Computed values

According to DFT (PBE), W2MoSi6 (Fmmm) has a bulk modulus B of 214 GPa.

At the DFT (PBEsol) level, the (11-20) surface of TaVC (P3m1) (7.5 Å film) shows a γ_surf of 3.65 J/m^2.

According to DFT (PBE), MoAl5 (P6_322) has a lattice parameter a of 4.915 Å, a c-axis length of 8.890 Å, a mass density of 4.122 g/cc, a mean nearest-neighbor separation of 2.758 Å and a minimum distance between any two atoms of 2.754 Å. Measurements on it find a = 4.912, c = 8.86 Å (diffraction). Measurements on MoAl5 (phase not stated) find a density of 3.981 g/cm³ (X-ray).

At the DFT (PBE) level, the (010) surface of SnSiGe (Cm) (6.3 Å film, hydrogen-capped) shows a centre-to-centre vertical distance between the film's highest and lowest atoms other than hydrogen of 4.219 Å and a minimum interatomic distance excluding H atoms of 2.409 Å.

According to PBE+D3(BJ), ordered Mg0.25Cd0.75O (Pm-3m) (remark: doubtful: it includes the strain energy of another functional's geometry) has an energy of mixing ΔE_mix (reference states: MgO and CdO, both in space group Fm-3m) of 94.41 meV atom⁻¹.

At the DFT (PBE) level, the (010) surface of HfPtSi (Pnma) (7.8 Å film) shows a γ_surf of 2.26 J/m^2.

According to DFT (PBE), B2 RuAl (Pm-3m) has a lattice parameter a of 3.004 Å, a mass density of 7.844 g/cc, a mean nearest-neighbor separation of 2.602 Å and an avg. distance from Al to its 8 NNs of 2.602 Å. In the lab, it shows a = 2.992 Å (diffraction) and a density of 7.95 g/cm³ (B2).

At the DFT (PBE) level, a (100)-oriented surface of SrPdCdGa2 (P4/nmm) (4.4 Å thick) (remark: doubtful) shows a DOS within ~0.2 eV of EF of 0.722 states/eV per atom.

According to DFT (PBEsol), Re_W (site 1 of 2) in W2MoCrC4 (Pmm2) (dopant: Re, 12.5%) has a DOS within ~0.4 eV of EF of 0.215 states/eV per atom.

According to DFT (PBE), Hf2ZrSnO8 (Pm) has an avg. distance from Zr to its 4 NNs of 2.061 Å and an avg. distance from Sn to its 4 NNs of 2.058 Å.

According to r2SCAN+D3(BJ), neutral V_S in ordered MoS0.25SeTe0.75 (P3m1) (48 atoms per supercell) (remark: doubtful) has a total spin moment per cell of 0.234 μB and a maximum spin magnetic moment on a single atom of 0.077 μB.

At the r2SCAN meta-GGA level, a (001)-oriented surface of Na2Be2O3 (P2_1/c) (9.8 Å thick) shows an ionization potential of 4.91 eV.

According to DFT-LDA, neutral Sc_Ga in ordered Sc0.5Ga0.25Al0.25N (R3m) (32-site supercell, all Δμ = 0 relative to the elemental phases) (remark: doubtful: it includes the strain energy of another functional's geometry) has a ΔEf of -4.19 eV.

At the DFT (PBE) level, a (110)-oriented surface of ordered Hf0.5Ti0.5GeSi (F222) (8.7 Å thick) shows a DOS within ~0.2 eV of EF of 0.538 states/eV per atom.

At the DFT (PBEsol) level, PaSO (F-43m) shows a DOS within ~0.4 eV of EF of 1.509 states/eV per atom and a Γ-point frequency of the computational cell's topmost phonon branch of 369.7 cm^-1.

At the MACE-MPA-0 (machine-learned potential) level, Pb2Si3Ge5 (I-4m2) shows an average volume per atom of 25.2 Å^3/atom.

At the DFT (PBEsol) level, Zn substituting for Ca (site 1 of 2) in Ca2WMoO8 (C2) (1 in 4) (remark: doubtful: it includes the strain energy of another functional's geometry) shows a substitution energy of 5.51 eV.

According to MACE-MPA-0 (machine-learned potential), rock salt SnSe (Fm-3m) has an average volume per atom of 27.6 Å^3/atom. Experiment gives SnSe (Fm-3m) a volume of 27.27 Å³/atom (diffraction).

At the r2SCAN+D3(BJ)-ATM level, a nanosheet of NbSnS4 (P2/m) (layer count 1) shows a cleaving energy of 0.28 J/m^2.

At the r2SCAN meta-GGA level, Al_Zn (next to 4 S) in ordered ZnS0.6Se0.4 (I-4m2) (substituted fraction x = 1/25) (remark: doubtful) shows a substitution energy of 1.15 eV.

According to PET-MAD-S 1.6 (machine-learned potential), AgAl6 (R-3) has a bulk modulus B of 92 GPa.

According to PBE+D3(BJ), a sheet of NiClI (R3m) (1 layer) has a maximum spin magnetic moment on a single atom of 1.329 μB.

According to DFT (PBEsol), the (11-20) surface of SrIn2SbP (P63mc) (8.8 Å film) has a calculated bandgap of 0.24 eV.

At the PBE+D3(BJ) level, TaSe2 (P6_3/mmc) shows a ΔHf of -0.80 eV atom⁻¹.

According to DFT (PBEsol), TlInHf2O6 (Amm2) has a calculated bandgap of 2.61 eV.

At the DFT (PBEsol) level, neutral V_Al in fluorite-type PtAl2 (supercell of 48 atoms, under aluminum-rich conditions) shows a ΔEf of 2.56 eV.

At the HSE06@PBE level, InAl2Sb3 (P3m1) shows a calculated bandgap of 1.27 eV.

According to optB88-vdW, neutral V_Zr in HfZrTiN3 (P3m1) (24 atoms per supercell) has a DOS within ~0.4 eV of EF of 0.322 states/eV per atom.

At the DFT (PBEsol) level, a (11-20)-oriented surface of w-BN (6.4 Å thick) shows an EA of 2.99 eV. Experiment gives BN (cubic, F-43m) an electron affinity of -0.3 eV.

At the DFT (PBE) level, a (10-10) film of ZnO (about 11 Å thick, with Cu for the outermost Zn) shows a DOS within ~0.2 eV of EF of 0.325 states/eV per atom, a near-EF spin polarization of -33.47 % and a maximum spin magnetic moment on a single atom of 0.398 μB.

At the PET-MAD-S 1.6 (machine-learned potential) level, neutral W_Mo in ordered Mo0.5W0.5S2 (P-6m2) (+1.6% biaxial (0001) strain, 24-atom supercell, elemental reference states) (remark: doubtful: it includes the strain energy of another functional's geometry) shows a ΔEf of 0.19 eV.

According to DFT (PBEsol), PdZnAl6 (Pmmm) has a lattice parameter a of 2.860 Å, a b of 5.596 Å and a c-axis length of 7.705 Å.